DFT results

When Y5TaWO12 (yttrium tantalum tungsten oxide) (C2) is calculated with hybrid DFT (HSE06), the theoretical lowest direct bandgap is 2.52 eV, the calculated density is 6.59 g/cm3 and the ΔE vs. competing phases is 30 meV per atom. When K2HfO3 (potassium hafnium oxide) (Immm) is calculated with hybrid DFT (HSE06), the theoretical lowest direct bandgap is 4.62 eV. We ran hybrid DFT (HSE06) on Al2TiO5 (aluminum titanium oxide) (Pnma) and found that its theoretical lowest direct bandgap is 5.78 eV. We ran hybrid DFT (HSE06) on K2CeO3 (potassium cerium oxide) (C2/m) and found that its theoretical lowest direct bandgap is 4.22 eV and its theoretical band gap in the presence of spin-orbit coupling is 4.11 eV. We ran hybrid DFT (HSE06) on Lu2Te3 (lutetium telluride) (R-3m) and found that its theoretical lowest direct bandgap is 2.45 eV and its theoretical band gap in the presence of spin-orbit coupling is 1.28 eV. When NaNbO3 (sodium niobium oxide) (Pnma) is calculated with hybrid DFT (HSE06), the theoretical lowest direct bandgap is 3.45 eV. Measurements on NaNbO3 (Pbcm) find a smallest direct gap of 4.45 eV (295 K, spectroscopic ellipsometry). We ran r2SCANh on KSr2YTe4 (potassium strontium yttrium telluride) (Cmmm) and found that its theoretical lowest direct bandgap is 2.39 eV, its theoretical band gap in the presence of spin-orbit coupling is 2.12 eV, its calculated density is 4.61 g/cm3 and its ΔE vs. competing phases is 9 meV per atom. We ran r2SCAN+rVV10 on CdSnF6 (Pn-3) and found that its theoretical lowest direct bandgap is 4.83 eV. We ran hybrid DFT (HSE06) on Al2CS (P-4m2) and found that its theoretical lowest direct bandgap is 2.26 eV. We ran hybrid DFT (HSE06) on Ba2HfSnO6 (barium hafnium tin oxide) (Fm-3m) and found that its theoretical lowest direct bandgap is 5.91 eV, its theoretical band gap in the presence of spin-orbit coupling is 5.91 eV, its calculated density is 7.78 g/cm3 and its ΔE vs. competing phases is -8 meV per atom. When RbNaO (rubidium sodium oxide) (P4/nmm) is calculated with hybrid DFT (HSE06), the theoretical lowest direct bandgap is 3.80 eV. When CsAg2PaTe4 (C2/m) is calculated with hybrid DFT (HSE06), the theoretical lowest direct bandgap is 1.55 eV and the theoretical band gap in the presence of spin-orbit coupling is 1.05 eV.